1. Rb2HgCl4 [I4/mmm]: DFT-r2SCAN formation energy -1.63 eV/atom
2. ZnOsS3 [Pmc21]: DFT-r2SCAN density 6.47 g/cm³, cohesive energy 4.08 eV/atom
3. Tl3SbTeSe2 [P21]: r2SCAN+rVV10 shear modulus 10 GPa, Young's modulus 26 GPa
4. Na3AuSe2 [R-3c]: HSEsol magnetic moment 0.00 μB/atom
5. Hf2SnS6 [P-3m1]: DFT-HSE06 calculated least direct gap 2.57 eV
6. TiFeCo4Ge2 [P4/mmm]: DFT-r2SCAN formation energy -0.34 eV/atom
7. CaMg2Bi2 [P-3m1]: r2SCAN+rVV10 volume 29.7 Å³/atom [measured: volume 29.76 Å³/atom (diffraction)]
8. CsPt4Sb2 [Cmmm]: r2SCAN+rVV10 density 11.43 g/cm³, energy above competing phases 12 meV/atom, cohesive energy 4.79 eV/atom, states at Fermi level 0.47 per eV per atom
9. MnB2O4 [I-4], transition: Néel: r2SCAN+U fit to orders Curie-Weiss temperature by the fit to orders -65 K, magnon bandwidth by the fit to orders 6 meV, magnon speed by the fit to orders 2.7 km/s
10. La3HgN [Imma]: DFT-r2SCAN shear modulus 29 GPa, Young's modulus 76 GPa
11. Li2MnF4 [R3m]: DFT-PBE largest atomic moment 4.12 μB, magnetisation 0.00 T, lead of parallel spins over the best other order -26 meV per magnetic atom
12. TiVPdSb3 [R3c]: DFT-r2SCAN volume 21.6 Å³/atom
13. P [R-3m]: optB86b-vdW density 3.03 g/cm³, states at Fermi level 0.408 per eV per atom [measured: P (white (cubic), I-43m): density 1.82 g/cm³]
14. Cs2NbSBr5 [I4mm]: DFT-r2SCAN magnetic moment 0.00 μB/atom
15. Ni3Ru2Os2O12 [C2/m]: DFT-PBE bulk modulus 242 GPa
16. MnPdGa4 [P42/mmc], transition: Néel: PBE force theorem Curie-Weiss temperature by the force theorem -245 K, magnon bandwidth by the force theorem 210 meV, magnon speed by the force theorem 49.5 km/s